First-principles data

tetragonal Sc<sub>2</sub>In<sub>3</sub>Ga<sub>2</sub>N<sub>7</sub> (space group I4mm, tetragonal), pressure: 6 GPa; r2SCAN meta-GGA; cell volume per atom 11 Å3/atom
rhombohedral KTlPb<sub>2</sub>Br<sub>6</sub> (space group R3, rhombohedral); HSE06 hybrid DFT; cell volume per atom 39 Å3/atom
trigonal SrZrSO<sub>6</sub> (space group P312, trigonal); DFT (PBEsol); cell volume per atom 13 Å3/atom
LiNbIrIn (space group F-43m); HSE12; cell volume per atom 16 Å3/atom
trigonal ZnHg<sub>2</sub>SSe<sub>2</sub> (space group P3m1, trigonal), pressure: 1.5 GPa; r2SCAN meta-GGA; cell volume per atom 21 Å3/atom
tetragonal BaCoGa<sub>6</sub> (space group P4/mmm, tetragonal); r2SCAN meta-GGA; cell volume per atom 19 Å3/atom
monoclinic CdMnS<sub>2</sub> (space group Cm, monoclinic), (100) biaxial strain, ε = -0.5%; DFT (PBEsol); cell volume per atom 22 Å3/atom
orthorhombic CuAu<sub>3</sub>Ag<sub>2</sub>In<sub>4</sub>Sn<sub>2</sub> (space group Pmm2, orthorhombic); PET-MAD-S 1.6 (machine-learned potential); cell volume per atom 22 Å3/atom
CsRbPdSi2 (space group P3m1); PET-OMat-S (machine-learned potential); cell volume per atom 44 Å3/atom
Ru3ZnSi2 (space group P4/mmm), at 12 GPa; DFT (PBEsol); cell volume per atom 12 Å3/atom
YAg2Pb2 (space group I4/mmm); DFT (PBEsol); cell volume per atom 24 Å3/atom
rhombohedral HfOI<sub>2</sub> (space group R3m, rhombohedral); r2SCAN+D3(BJ); cell volume per atom 24 Å3/atom
tetragonal V<sub>5</sub>Zn<sub>2</sub>Al (space group I4/mmm, tetragonal); r2SCAN meta-GGA; cell volume per atom 14 Å3/atom
trigonal La<sub>2</sub>Au<sub>6</sub>Si (space group P-3m1, trigonal); HISS; cell volume per atom 21 Å3/atom
tetragonal MnFe<sub>3</sub>Pd (space group I4mm, tetragonal); PET-OMat-S (machine-learned potential); cell volume per atom 13 Å3/atom
hexagonal Ge (space group P6<sub>3</sub>/mmc, hexagonal); PET-OMAD-S (machine-learned potential); cell volume per atom 18 Å3/atom; vs expt.: Ge (Fd-3m): volume = 22.64 Å³/atom (298 K, diffraction)